ordered Zr₀.₅Ti₀.₅O₂ (Cm) ([010] axis strained uniaxially by +0.8%) was studied in DFT-PBEsol, where its d_max from O to its first coordination shell equals 2.289 Å and its average transverse strain equals -0.215 %. Within PET-OMat-S (machine-learned potential), Ag₃Cu₃Sn₂ (Pm) (biaxial ε_∥ = +1%, (001) plane) is found to have a strain energy E_s of 0.644 meV per atom and an average of the two in-plane principal stresses (tension taken as positive) of 0.588 GPa. Within DFT-PBEsol, GaAlO₃ (Cm) (biaxial ε_∥ = -1.5%, (001) plane) is found to have a d_max from Ga to its first coordination shell of 2.058 Å and an ε_zz (z normal to the (001) plane) of 0.967 %. A sheet of GeSe (-1.5% biaxial strain in its plane) was studied in DFT-PBEsol, where its calculated energy band gap equals 0.59 eV. A free-standing 2D crystal of MoS₂ (uniaxial strain ε_xx = -2%, x ∥ shortest lattice vector) was studied in DFT-r2SCAN, where its VBM depth below vacuum equals 6.11 eV. SnSi₂O₆ (C2) ([100] axis strained uniaxially by -1.5%) was studied in DFT-PBEsol, where its atomic volume equals 14.0 Å³ per atom. Within DFT-r2SCAN, c-BN (+3% (111) biaxial strain, out-of-plane dimension fixed) is found to have a calculated min. direct gap of 8.949 eV. In the lab, BN (hexagonal (layered), P63/mmc) shows a smallest direct gap of 6.42 eV (film, 300 K, photocurrent excitation spectroscopy). Si₃CGe₂ (Imm2) (biaxial ε_∥ = +3%, (001) plane) was studied in PBE+SOC, where its average DOS within approximately ±0.2 eV of the Fermi level equals 0.076 states/eV per atom. Within PET-OMAD-S (machine-learned potential), ordered Na₀.₅Li₀.₅C (Imm2) (biaxial ε_∥ = +1%, (010) plane) (remark: without LO-TO splitting) is found to have a highest-frequency Γ mode without LO–TO splitting of 1870 1/cm. LiBiCr₄O₈ (I4̄m2) ([100] axis strained uniaxially by +2.4%) was studied in DFT-PBEsol (remark: doubtful), where its directional harmonic mean hole mass ⟨1/m_h*⟩⁻¹ equals 1.809 m0. ordered Sn₀.₅Ge₁.₅Pb (I4̄m2) was studied in MACE-MPA-0 (machine-learned potential) (remark: without LO-TO splitting), where its highest-frequency Γ mode without LO–TO splitting equals 170 1/cm. A sheet of Ge2SeTe (-2% uniaxial strain in its plane, at right angles to a shortest lattice vector) was studied in DFT (LDA), where its VBM depth below vacuum equals 4.49 eV. MgCd₂ZnSe₄ (Pmmm) (pressure: 3 GPa) was studied in DFT-PBE (remark: doubtful), where its average DOS within approximately ±0.2 eV of the Fermi level equals 0.104 states/eV per atom. Ta₂VC₃ (I4/mmm) was studied in DFT-PBE, where its atomic volume equals 10.6 Å³ per atom. Within DFT-HSE06, Sr₆CN₂Se (P4/mmm) (same cell size and shape as Sr₆CN₂Te) is found to have a calculated energy band gap of 0.39 eV. Within DFT-PBE, La₄PdNiO₈ (C2/m) (remark: not the ground state) is found to have a ΔE_f of -2.47 eV/atom. Within revPBE, ZrTaGe2 (R-3m) is found to have an atomic volume of 19.7 Å³ per atom. Mo₄Cr₂CN₅ (P3m1) was studied in SevenNet-0 (machine-learned potential) (remark: without LO-TO splitting), where its highest-frequency Γ mode without LO–TO splitting equals 607 1/cm. rock-salt InAs (Fm-3m) was studied in SevenNet-l3i5 (machine-learned potential), where its atomic volume equals 23.9 Å³ per atom. In experiments on InAs (F-43m), the volume is 27.79 Å³/atom (diffraction). Within WC, MnSnSe₃ (R3) (under uniaxial strain of +2% in the [0001] direction, other dimensions fixed) is found to have an average DOS within approximately ±0.2 eV of the Fermi level of 0.415 states/eV per atom, a spin polarization P close to the Fermi level of 13.75 % and a maximum spin magnetic moment on a single atom of 4.127 Bohr magnetons. Within SevenNet-l3i5 (machine-learned potential), VMn₃N (Pm3̄m) is found to have an atomic volume of 10.2 Å³ per atom. TaSiC2 (P3m1) (-1.2% biaxial strain in the (0001) plane) was studied in PET-OMat-S (machine-learned potential), where its strain energy E_s equals 4.527 meV per atom and its average of the two in-plane principal stresses (tension taken as positive) equals -4.972 GPa. NaLiClI (R3m) was studied in HSE06@PBE, where its calculated min. direct gap equals 4.176 eV. Within AM05, rhombohedral LaAlO3 (R-3c) is found to have a calculated min. direct gap of 4.004 eV. As measured, it has a band gap of 5.6 eV (perovskite).